Simulation summary

Q: What does SOGGA give for Ga3AsSb2 (space group No. 22)?
A: The DOS within ~0.4 eV of E_F is 0.396 states/eV per atom.

Task: estimate the LDA result for WMoRuRh (space group No. 123) (superlattice, 4/4 stacking).
Answer: DOS within ~0.4 eV of E_F 0.815 states/eV per atom

Task: estimate the r²SCAN result for Y2Fe2In (space group No. 65).
Answer: V/N 20.7 Å³/atom

Task: estimate the PBEsol result for LiCa2CuO4 (space group No. 123).
Answer: ΔH_f -2.11 eV atom⁻¹

Q: What does optB88-vdW give for Pb2Sn2TeSSe2 (space group No. 8) (superlattice, 2/2 stacking) (remark: doubtful: it includes the strain energy of another functional's geometry)?
A: The ΔH_f is -0.51 eV atom⁻¹.

Task: estimate the PBEsol result for LiSePS (space group No. 6).
Answer: Voigt–Reuss–Hill shear modulus 25.00 GPa, Young's modulus (Voigt–Reuss–Hill average) 61.26 GPa, highest Gamma-point phonon wavenumber of the calculated cell 513.8 cm^-1, Poisson's ratio from the Hill-averaged bulk and shear moduli 0.225, polycrystalline P-wave velocity 4.588 km s⁻¹ and transverse acoustic velocity v_T in polycrystalline form 2.733 km s⁻¹

Q: What does LDA give for Lu2H2ClI3 (space group No. 156)?
A: The V/N is 22.1 Å³/atom.

Q: What does PBEsol give for YLu (space group P-3m1) (2 + 2 superlattice)?
A: The DOS within ~0.4 eV of E_F is 1.550 states/eV per atom, the Voigt–Reuss–Hill shear modulus is 31.23 GPa, the Young's modulus (Voigt–Reuss–Hill average) is 76.48 GPa, the Poisson's ratio from the Hill-averaged bulk and shear moduli is 0.224, the polycrystalline P-wave velocity is 3.434 km s⁻¹ and the transverse acoustic velocity v_T in polycrystalline form is 2.047 km s⁻¹.

Q: What does r²SCAN give for Ir4SiGe (space group P21/c) (2 + 2 superlattice)?
A: The D_calc is 17.28 g/cm3, the mean nearest-neighbour distance is 2.448 Å, the cell length a is 8.072 Å, the cell length b is 7.746 Å, the c is 5.344 Å and the interaxial angle β in the conventional cell is 90.00 deg.

Q: What does PET-OMat-S (machine-learned potential) give for LiCuAl2S4 (space group No. 82)?
A: The V/N is 19.2 Å³/atom.

Task: estimate the HSE06 result for HfZrGe2 (space group P21/m) (4 + 4 superlattice).
Answer: DOS within ~0.4 eV of E_F 0.220 states/eV per atom

Q: What does AM05 give for Fe3Al (space group No. 225) (remark: doubtful: it includes the strain energy of another functional's geometry)?
A: The ΔH_f is -0.19 eV atom⁻¹.
In experiments on it, the formation enthalpy is -78 kJ/mol (assessed experimental data).

Task: estimate the r²SCAN result for PtAuAg2 (space group No. 166) (superlattice, 2/2 stacking).
Answer: D_calc 15.11 g/cm3, mean nearest-neighbour distance 2.850 Å, cell length a 2.850 Å, c 56.96 Å, average bond length from Au to its 12 closest atoms 2.886 Å and average bond length from Pt to its 12 closest atoms 2.851 Å

Task: estimate the r²SCAN result for Ba2Mg4Au2ZnCd (space group No. 99) (superlattice, 1/1 stacking).
Answer: V/N 26.4 Å³/atom

Q: What does r2SCAN+rVV10 give for Zr2Fe3W (space group No. 166)?
A: The magnetic moment per atom is 0.88 μ_B/atom.

Q: What does r²SCAN give for In4HgSeS2 (space group No. 10)?
A: The D_calc is 6.842 g/cm3, the mean nearest-neighbour distance is 2.858 Å, the cell length a is 6.996 Å, the cell length b is 4.011 Å, the c is 7.338 Å and the interaxial angle β in the conventional cell is 108.9 deg.

Q: What does LDA give for TaNbCo6 (space group No. 123) (superlattice, 2/2 stacking)?
A: The calculated band gap is 0.00 eV.

Q: What does PET-OMAD-S (machine-learned potential) give for Y2ZnMg (space group No. 123)?
A: The C44 is 44.40 GPa, the highest Gamma-point phonon wavenumber of the calculated cell is 219.9 cm^-1, the Poisson's ratio from the Hill-averaged bulk and shear moduli is 0.272, the polycrystalline P-wave velocity is 4.277 km s⁻¹, the transverse acoustic velocity v_T in polycrystalline form is 2.394 km s⁻¹ and the Debye temperature from elastic constants is 274.6 K.

Task: estimate the HSE06 result for Sr2LiCuP2 (space group Pmm2) (1 + 1 superlattice).
Answer: effective mass of electrons 0.63 m₀

Q: What does r²SCAN give for Mg2Pd3Au3 (space group No. 11) (superlattice, 2/2 stacking)?
A: The average bond length from Pd to its 12 closest atoms is 2.821 Å and the average bond length from Au to its 12 closest atoms is 2.873 Å.

Q: What does HSE06 give for alpha-cristobalite GeO2 (space group P41212)?
A: The effective mass of electrons is 0.45 m₀.

Q: What does r²SCAN give for SrCaGe2N2 (space group No. 11) (superlattice, 2/2 stacking)?
A: The DOS within ~0.4 eV of E_F is 0.177 states/eV per atom, the Voigt–Reuss–Hill shear modulus is 45.96 GPa, the Young's modulus (Voigt–Reuss–Hill average) is 115.3 GPa, the Poisson's ratio from the Hill-averaged bulk and shear moduli is 0.255, the polycrystalline P-wave velocity is 5.368 km s⁻¹ and the transverse acoustic velocity v_T in polycrystalline form is 3.080 km s⁻¹.

Q: What does r²SCAN give for CdHgC2N4 (space group No. 164) (superlattice, 3/3 stacking)?
A: The V/N is 13.6 Å³/atom.

Q: What does PET-OMat-S (machine-learned potential) give for HfTiFe4Al2 (space group No. 123) (superlattice, 1/1 stacking)?
A: The bulk modulus B is 161 GPa.